Computed values

r2SCAN, at 300 K with vibrations gives Co2MgO4 (P2/m, No. 10) an equilibrium volume at 300 K (r2SCAN + phonons) of 9.37 Å^3/atom.
r2SCAN, at 300 K with vibrations predicts that PdTi6As (Pm-3, No. 200) has an equilibrium volume at 300 K (r2SCAN + phonons) of 16.05 Å^3/atom.
r2SCAN, at 300 K with vibrations predicts that Zr2Tm (P6/mmm, No. 191) has an equilibrium volume at 300 K (r2SCAN + phonons) of 25.03 Å^3/atom.
r2SCAN, at 300 K with vibrations gives Be2GeO4 (Pc) an equilibrium volume at 300 K (r2SCAN + phonons) of 9.40 Å^3/atom.
r2SCAN, at 300 K with vibrations gives CoU (I2_13, No. 199) an equilibrium volume at 300 K (r2SCAN + phonons) of 15.45 Å^3/atom. Experimentally, CoU (I213) has a volume of 16.05 Å³/atom (diffraction).
r2SCAN, at 300 K with vibrations gives CaVO2 (R-3m) an equilibrium volume at 300 K (r2SCAN + phonons) of 11.61 Å^3/atom.
r2SCAN, at 300 K with vibrations gives NiCoTaTi (F-43m, No. 216) an equilibrium volume at 300 K (r2SCAN + phonons) of 14.02 Å^3/atom.
r2SCAN, at 300 K with vibrations predicts that GaSrO3 (Pm-3m, No. 221) has an equilibrium volume at 300 K (r2SCAN + phonons) of 12.09 Å^3/atom.
r2SCAN, at 300 K with vibrations gives RaTlO3 (I4/mcm, No. 140) an equilibrium volume at 300 K (r2SCAN + phonons) of 16.69 Å^3/atom.